Simulation summary

With r2SCAN+rVV10, we obtain for Cs₂HgS₂ [C2/m] an atomic volume of 36.7 Å³ per atom.
As measured, BiNbO4 (P-1) has a volume of 13.55 Å³/atom (diffraction). With SCAN, we obtain for bismuth orthoniobate (BiNbO₄) [C2] an atomic volume of 20.2 Å³ per atom.
With r²SCAN, we obtain for Hf₃TiN₂ [Amm2] an atomic volume of 14.6 Å³ per atom.
With r²SCAN, we obtain for Pd3B2 [Pmn21] (no spin) an atomic volume of 12.4 Å³ per atom.
Calculations on NiTiTe4 [P3m1] with r2SCAN+rVV10 yield an atomic volume of 25.6 Å³ per atom.
Calculations on Ag₃ScGeO₅ [Cm] (NM calculation) with r²SCAN yield an atomic volume of 13.2 Å³ per atom.
With r²SCAN, we obtain for NdHfAl₂ [Pbcm] an atomic volume of 23.2 Å³ per atom.
With r2SCAN+rVV10, we obtain for Ag5AlS4 [P21] an atomic volume of 19.5 Å³ per atom.
Calculations on NiTi2Te4 [P-3m1] with r2SCAN+rVV10 yield an atomic volume of 23.1 Å³ per atom.
With r²SCAN, we obtain for Ti₂CuSn [P6₃/mmc] an atomic volume of 17.1 Å³ per atom.
Calculations on MgCo2O3 [Cmc21] with r2SCAN+U yield an atomic volume of 11.9 Å³ per atom.
Calculations on GeTcO₄ [P2₁/c] with HSE yield an atomic volume of 10.1 Å³ per atom.
With r2SCAN+rVV10, we obtain for InAlNbTe₅ [P2₁] (NM calculation) an atomic volume of 33.0 Å³ per atom.
Calculations on AlVBO₅ [Pnnm] with r2SCAN+U yield an atomic volume of 9.9 Å³ per atom.
With r²SCAN, we obtain for Be₂B₆O₁₁ [P1] an atomic volume of 7.1 Å³ per atom.
Experimentally, CaCd2P2 (P-3m1) has a volume of 22.28 Å³/atom (diffraction). With r²SCAN, we obtain for CaCd2P2 [P-3m1] an atomic volume of 22.4 Å³ per atom.
With r²SCAN, we obtain for BeBH4 [C2/m] an atomic volume of 9.8 Å³ per atom.
In the lab, Bi2MnTe4 (R-3m) shows a volume of 31.69 Å³/atom (diffraction). Calculations on Bi2MnTe4 [R-3m] with r2SCAN+rVV10 yield an atomic volume of 31.9 Å³ per atom.
Experiment gives Cr2O3 (R-3c) a volume of 9.64 Å³/atom (diffraction). Calculations on chromium sesquioxide (Cr₂O₃) [R3̄c] with GGA-PBEsol yield an atomic volume of 9.3 Å³ per atom.
With GGA-PBEsol, we obtain for Nb₂V₃Ge [R3̄m] an atomic volume of 14.6 Å³ per atom.
With r2SCAN+rVV10, we obtain for LaNiSb₂ [P4/nmm] an atomic volume of 24.3 Å³ per atom.
Calculations on Zn2GaO2(AsO4) [Cmcm] with r2SCAN+rVV10 yield an atomic volume of 10.8 Å³ per atom.
Calculations on Au₂MoS₄ [Pm] with r2SCAN+rVV10 yield an atomic volume of 21.2 Å³ per atom.
Calculations on GeMo2N4 [Pca21] (no spin) with r²SCAN yield an atomic volume of 10.9 Å³ per atom.
Calculations on Rh₂Al₂Bi [P2₁/m] with r2SCAN+rVV10 yield an atomic volume of 17.4 Å³ per atom.
Calculations on Mg2Ga2O5 [Pmma] with r²SCAN yield an atomic volume of 9.9 Å³ per atom.
With r²SCAN, we obtain for CrHfN [P4/nmm] an atomic volume of 12.2 Å³ per atom.
Calculations on Rh₂ZrS₅ [P1̄] with r2SCAN+rVV10 yield an atomic volume of 18.5 Å³ per atom.
With r2SCAN+rVV10, we obtain for TaNb₂Te₅ [C2/m] (NM calculation) an atomic volume of 26.7 Å³ per atom.
Calculations on Ga₂HfO₃ [P2₁/c] with r²SCAN yield an atomic volume of 14.1 Å³ per atom.
With r²SCAN, we obtain for Ta4MnC3 [P63/mmc] an atomic volume of 12.9 Å³ per atom.
Experiment gives FePO4 (P3121) a volume of 13.94 Å³/atom (diffraction). Calculations on ferric orthophosphate (FePO₄) [I4̄] with r2SCAN+U yield an atomic volume of 16.6 Å³ per atom.